First-principles data

Within LDA, NiAu3Al8 in Pm-3m is found to have an energy of formation of -0.5 eV/atom.
CrSbF6 in R-3 was studied in HSE (remark: doubtful: it relaxed to a cell whose proportions differ from the given one's by over 8%), where its net moment equals 0.4 μB/atom.
Within PET-MAD-S 1.6+D3(BJ) (machine-learned potential), Cs2KLaI6 in Fm-3m is found to have a volume of 53 Å³/atom.
Within r2SCAN+D3(BJ)-ATM, WNb2Si2 in P4/mbm is found to have an energy of formation of -0.6 eV/atom.
Within r²SCAN, ordered Zn0.5Hg0.5Se in Cmmm is found to have an energy of formation of -0.5 eV/atom.
rock-salt HfC was studied in GGA-PBEsol, where its density of states within about 0.2 eV of the Fermi level equals 0.142 states/eV per atom, its shear modulus (Hill average) equals 193.9 GPa, its Young's modulus (Hill average) equals 464.2 GPa, its elastic constant C11 equals 555.2 GPa, its elastic constant C12 equals 105.8 GPa and its elastic constant C44 equals 175.6 GPa. In the lab, HfC (Fm-3m) shows a shear modulus of 179 GPa (rock salt), a Young's modulus of 460 GPa, a C11 of 500 GPa, a C12 of 114 GPa (B1 NaCl, 298 K) and a C44 of 180 GPa.
BaO in P6_3/mmc was studied in HSE, where its calculated smallest direct gap equals 3.509 eV. As measured, BaO (NaCl type, Fm-3m) has a smallest direct gap of 3.98 eV (single crystal, 2 K, direct gap at X point).
Zr4Sc2C3 in C2/m was studied in HSE, where its energy of formation equals -0.7 eV/atom.
ordered In0.5Ga0.5Sb0.75As0.25 in P3m1 (+3% biaxial strain in the (0001) plane, other dimensions held) was studied in PET-MAD-S 1.6 (machine-learned potential), where its lowest optical phonon at the zone centre (negative if imaginary) equals 33.06 cm⁻¹.
Within LDA, TiGeSi in P4/mmm (remark: doubtful: it includes the strain energy of another functional's geometry) is found to have an energy of formation of -0.4 eV/atom.
PdNi4Zn5 in P4/mmm was studied in MACE-MPA-0 (machine-learned potential) (remark: doubtful: it relaxed to a cell whose proportions differ from the given one's by over 8%), where its volume equals 13 Å³/atom.
Ga3VO7 in R3m (-1% biaxial strain in the (11-20) plane) was studied in HSE06+BSE, where its binding energy of the lowest direct exciton equals 1.619 eV, its energy of the lowest bright exciton equals 3.774 eV and its refractive index at 589 nm with excitons equals 2.049.
ordered YAgTe1.5Se0.5 in Cm was studied in PET-MAD-S 1.6 (machine-learned potential), where its shear modulus (Hill average) equals 22.50 GPa, its Young's modulus (Hill average) equals 57.98 GPa, its highest zone-centre vibration of the computed cell equals 181.7 cm⁻¹, its energy of mixing from YAgSe2 and YAgTe2 in the P-421m structure equals 4.741 meV/atom, its Poisson's ratio (Hill average) equals 0.289 and its longitudinal speed of sound in a polycrystal equals 3.482 km/s.
Within GGA-PBEsol, CuAg3In2 in P1 is found to have an energy of formation of 0.0 eV/atom.
MgPb2SnSe4 in P2/m was studied in GGA-PBEsol, where its shear modulus (Hill average) equals 29.14 GPa, its Young's modulus (Hill average) equals 74.55 GPa, its highest zone-centre vibration of the computed cell equals 183.9 cm⁻¹, its Poisson's ratio (Hill average) equals 0.279, its longitudinal speed of sound in a polycrystal equals 3.688 km/s and its transverse speed of sound in a polycrystal equals 2.041 km/s.
BaCdO2 in P3121 was studied in BEEF-vdW (remark: doubtful), where its hole mass (harmonic mean over directions) equals 4.277 m_e.
Mg2ZnO3 in Cmcm was studied in N12-SX, where its calculated smallest direct gap equals 5.481 eV.
Within OFR2, Ta2VRh in P4/mmm is found to have an energy of formation of -0.3 eV/atom.
Within GGA-PBEsol, beta-MoB in Cmcm (+1.6% biaxial strain in the (001) plane) is found to have a volume of 10 Å³/atom. As measured, unstrained MoB (I41/amd) has a volume of 10.23 Å³/atom (diffraction).
antiperovskite Mg3NAs in Pm-3m was studied in r²SCAN, where its volume equals 15 Å³/atom.
Y2SbO2 in I4/mmm was studied in SevenNet-l3i5 (machine-learned potential), where its lowest optical phonon at the zone centre (negative if imaginary) equals 62.85 cm⁻¹.
Within PET-OMat-S (machine-learned potential), RbZnSb in P-6m2 is found to have a volume of 35 Å³/atom.
Within r2SCAN+rVV10, Sc9NiPd2 in Immm is found to have an energy of formation of -0.4 eV/atom.
CoNi5 in P4/mmm (-0.8% uniaxial strain along [110]) was studied in PBEsol+DMFT, where its largest lasting moment of a d shell in the paramagnet equals 1.146 μB, its largest instantaneous moment of a d shell equals 1.719 μB and its mass enhancement of the quasiparticles equals 2.403.
Within HSE, ordered RaMg2Se2.5S0.5 in C2 is found to have a density of 5.080 g/cm³, a mean distance to the nearest neighbour of 2.723 Å, a lattice constant a of 6.954 Å, a lattice constant b of 13.57 Å, a lattice constant c of 6.954 Å and a β of the conventional cell of 103.5 °.
ordered Al0.5Ga1.5SSe2 in Cm was studied in r²SCAN, where its static permittivity equals 7.
Na3CdF6 in R3 was studied in LDA (remark: doubtful: the average over energy may be far from the value at the Fermi level itself, and can even change the other way), where its density of states within about 0.2 eV of the Fermi level equals 1.030 states/eV per atom.
Within HSE, RuAg in P3m1 is found to have a net moment of 0.3 μB/atom.
CsBH4 in F-43m was studied in GGA-PBEsol, where its energy of formation equals -0.4 eV/atom. When CsBH4 (Fm-3m) is measured, the formation enthalpy is -264 kJ/mol, or -0.456 eV/atom (298 K).
MnCo2Sn in Fm-3m (-1.5% biaxial strain in the (001) plane) was studied in PET-OMat-S (machine-learned potential), where its energy relative to the unstrained cell equals 4.236 meV/atom and its mean in-plane stress, positive in tension equals -3.322 GPa.
Within LDA, ordered MoS0.75Se0.25Te in P3m1 (+0.8% biaxial strain in the (0001) plane) is found to have a calculated band gap of 0.0 eV.
Y2AlN3 in Immm (+0.8% biaxial strain in the (010) plane) was studied in LDA, where its energy relative to the unstrained cell equals 2.169 meV/atom and its mean in-plane stress, positive in tension equals 3.303 GPa.